Calculations on intermetallic CsRb (P4/mmm) (under biaxial strain of -2.4% in the (001) plane) with DFT-PBE yield a calculated energy gap of 0.0 eV.
With DFT (LDA), we obtain for TaMoTe4 (tantalum molybdenum telluride) (P-6m2) an E_form of -0.3 eV per atom.
Calculations on intermetallic FeCo3 (Pm-3m) with DFT-r2SCAN yield a volume per atom of 11 Å^3/atom.
With DFT-r2SCAN, we obtain for SrGaGeH (P3m1) (+2% biaxial strain in the (10-10) plane) a volume per atom of 20 Å^3/atom.
With PET-OMat-S+D3(BJ) (machine-learned potential), we obtain for HgCd3S3Se (P3m1) (remark: without LO-TO splitting) a maximum zone-center phonon frequency (no LO-TO splitting) of 289 cm^-1.
With PET-MAD-S 1.6 (machine-learned potential), we obtain for LiAuS (lithium gold sulfide) (P63/mmc) a volume per atom of 18 Å^3/atom. Measurements on LiAuS (Fddd) find a volume of 18.69 Å³/atom (153 K, diffraction).
With PBE+U, we obtain for Sr4RhVO8 (strontium rhodium vanadium oxide) (P4/mmm) a max. atomic spin moment ms of 0.900 μB.
Calculations on CuPt-ordered InAlP2 (R3m) with HSE06@PBE yield a calculated energy gap of 2.1 eV. In the lab, Al0.5In0.5P (alloy, F-43m) shows a smallest direct gap of 2.69 eV (film, 5 K).
Calculations on intermetallic YAl2 (Fd-3m) (under biaxial strain of -1% in the (001) plane) with PET-MAD-S 1.6 (machine-learned potential) (remark: without LO-TO splitting) yield a maximum zone-center phonon frequency (no LO-TO splitting) of 375 cm^-1.
With DFT-r2SCAN, we obtain for scheelite-type SrWO4 an a of 5.445 Å, a unit-cell parameter c of 11.94 Å, a mass per unit volume of 6.295 g/cm³, an average nearest-neighbor distance of 1.926 Å, a d_min(W–first shell) of 1.796 Å and a maximum distance from W to its first-shell neighbors of 1.796 Å. When it is measured, a = 5.416, c = 11.95 Å (scheelite) and the density is 6.372 g/cm³ (tetragonal, X-ray).
Calculations on intermetallic Sc2PtPdBi2 (R3m) with DFT-PBEsol yield a mass per unit volume of 10.08 g/cm³, an average nearest-neighbor distance of 2.776 Å, an a of 4.554 Å, a unit-cell parameter c of 22.27 Å and an average distance from the Sc site to its 4 nearest neighbors of 2.787 Å.
With DFT-PBEsol, we obtain for intermetallic TbCd2Ga (Fm-3m) (remark: doubtful) a density of states within about 0.2 eV of the Fermi energy of 2.109 states/eV per atom.
With PBE+D3(BJ), we obtain for Li2PbGeTe4 (I-4) (remark: without LO-TO splitting) a maximum zone-center phonon frequency (no LO-TO splitting) of 360 cm^-1.
Calculations on AlGa3Bi4 (P-43m) with PET-MAD-S 1.6 (machine-learned potential) yield a VRH shear modulus G of 23.55 GPa, a Young's modulus E in the Hill approximation of 59.30 GPa, an elastic modulus C11 of 61.66 GPa, an elastic modulus C12 of 30.73 GPa and an elastic modulus C44 of 31.21 GPa.
Calculations on VW4Ge3Si7 (Cm) with PET-OMat-S (machine-learned potential) yield a VRH shear modulus G of 141.3 GPa and a Young's modulus E in the Hill approximation of 340.0 GPa.
Calculations on SnSi3O8 (C2) with DFT (LDA) yield a calculated minimum direct band gap of 3.417 eV.
With optB88-vdW, we obtain for Ga2B2N3As (Pmm2) a direction-averaged hole mass mh (harmonic mean) of 1.523 m0.
With DFT-PBE, we obtain for Ga6AlP2As5 (Cm) (+0.5% uniaxial strain along [100]) a maximum distance from Al to its first-shell neighbors of 2.480 Å and an average transverse strain of -0.142 %.
Calculations on In6Se7 (P21/m) (+2% uniaxial strain along [100]) with DFT-r2SCAN yield a calculated energy gap of 0.3 eV. In experiments on unstrained In6Se7 (P21/m), the band gap is 0.73 eV (300 K, microtransmittance).
With DFT-PBE, we obtain for Ru3Sb4 (ruthenium antimonide) (C2/m) (+1.5% [010] uniaxial strain) a density of states within about 0.2 eV of the Fermi energy of 0.579 states/eV per atom.
Calculations on Cd4ZnTe5 (Imm2) with Stillinger-Weber (force field) yield a volume per atom of 33 Å^3/atom.
Calculations on WMoSe4 (P-6m2) with PBEsol+D3(BJ) yield a static k value of 15.
With DFT-PBE, we obtain for CrNbN2 (chromium niobium nitride) (P4/mmm) (+0.8% [001] uniaxial strain) a density of states within about 0.2 eV of the Fermi energy of 0.451 states/eV per atom, a mean carrier speed at the Fermi energy of 6.044 10⁵ m/s, a spin polarization P close to the Fermi level of -0.15 % and a max. atomic spin moment ms of 2.302 μB.
With DFT-r2SCAN, we obtain for Rb2Mn3PdO6 (rubidium manganese palladium oxide) (R3m) a total magnetic moment per atom of 0.9 Bohr magnetons per atom.